{"formula": "CuAu2GeP2", "sg": "P21/c, No. 14", "xc": "r2SCAN+rVV10", "volume [Å³/atom]": 18.0}
{"formula": "Ta-Ni-Sn compound Ta6Ni7Sn7", "sg": "R3, No. 146", "case": "(11-20) surface, nonmagnetic calculation", "xc": "DFT (r2SCAN)", "surface energy [J/m2]": 1.90}
{"formula": "ErMn2", "sg": "P63/mmc", "measured": "volume 17.35 Å³/atom (diffraction)", "xc": "DFT (r2SCAN)", "volume [Å³/atom]": 19.4}
{"formula": "CaRuO5", "sg": "P-1", "xc": "DFT (r2SCAN)", "volume [Å³/atom]": 14.1}
{"formula": "silver mercury gallium telluride (Ag3HgGaTe4)", "sg": "P-43m, No. 215", "xc": "r2SCAN+rVV10", "volume [Å³/atom]": 29.4}
{"formula": "Bi2Zn2Mn3In4Te8", "sg": "P-3m1, No. 164", "xc": "r2SCAN+rVV10", "net magnetic moment [μB/atom]": 0.00}
{"formula": "yttrium manganese silicide (YMnSi)", "sg": "P4/nmm, No. 129", "xc": "DFT (r2SCAN)", "bulk modulus [GPa]": 86}
{"formula": "CoPdZrO6", "sg": "P42nm", "xc": "r2SCAN+U", "density [g/cm³]": 6.06, "energy above competing phases [meV/atom]": 175}
{"formula": "bismuth rhodium ruthenium oxide (BiRhRuO6)", "sg": "P4mm, No. 99", "xc": "r2SCAN+rVV10", "volume [Å³/atom]": 12.7}
{"formula": "NbFe2Au7", "sg": "P4/mmm", "xc": "DFT (r2SCAN)", "density [g/cm³]": 15.72, "energy above competing phases [meV/atom]": 109, "cohesive energy [eV/atom]": 3.91, "states at Fermi level [per eV per atom]": 0.69}
{"formula": "chromium manganese iron hydride (Cr5Mn4FeH10)", "sg": "P4/m, No. 83", "xc": "DFT (r2SCAN)", "largest atomic moment [μB]": 2.49, "magnetisation [T]": 0.00, "size of the spin polarisation at Fermi level [%]": 0.00}
{"formula": "antiperovskite Rb3AuO", "sg": "Pm-3m", "xc": "hybrid DFT (HSE06)", "theoretical band gap [eV]": 1.03}
{"formula": "ZnBe2Si3N6", "sg": "C2, No. 5", "xc": "AFQMC on the volume (with the RPA's size correction)", "bulk modulus by AFQMC [GPa]": 224, "volume by AFQMC [Å³ per atom]": 9.01, "correction by AFQMC to the volume [%]": 0.6}
{"formula": "bismuth tin oxide (Bi2SnO6)", "sg": "P-31c, No. 163", "xc": "DFT (r2SCAN)", "bulk modulus [GPa]": 133}
{"formula": "Mn13O16(PO4)2", "sg": "I4122, No. 98", "xc": "r2SCAN+U", "bulk modulus [GPa]": 171}
{"formula": "IrAsS3", "sg": "P63mc, No. 186", "xc": "r2SCAN+rVV10", "theoretical least direct gap [eV]": 0.49}
{"formula": "K8Pb2O7(O2)", "sg": "P1, No. 1", "xc": "G0W0 from HSE06", "least direct gap by G0W0 from HSE06 [eV]": 4.39, "excess of the least direct gap over the band gap by G0W0 from HSE06 [eV]": 0.08}
{"formula": "KFeSiO4", "sg": "P21/c", "xc": "r2SCAN+U", "formation energy [eV/atom]": -2.43}
{"formula": "Y-Co-Sn compound YCoSn", "sg": "Pnma, No. 62", "xc": "DFT (r2SCAN)", "volume [Å³/atom]": 21.1}
{"formula": "La7B", "sg": "P-31m", "xc": "DFT (r2SCAN)", "volume [Å³/atom]": 34.2}
{"formula": "barium vanadium oxide (Ba8V7O22)", "sg": "C2/m, No. 12", "xc": "r2SCAN+U", "remark": "the magnetic order is undecided", "largest atomic moment [μB]": 1.52, "magnetisation [T]": 0.15, "lead of parallel spins over the best other order [meV per magnetic atom]": 1}
{"formula": "Cs-Mg-In-Sn compound Cs3MgInSn3", "sg": "P21/m, No. 11", "xc": "DFT (r2SCAN)", "volume [Å³/atom]": 46.7}
{"formula": "LaMnFeCrN4", "sg": "P1, No. 1", "xc": "DFT (r2SCAN)", "formation energy [eV/atom]": -0.78}
{"formula": "lanthanum tantalum copper silicide (LaTaCuSi)", "sg": "Pmma, No. 51", "xc": "DFT (r2SCAN)", "formation energy [eV/atom]": -0.43}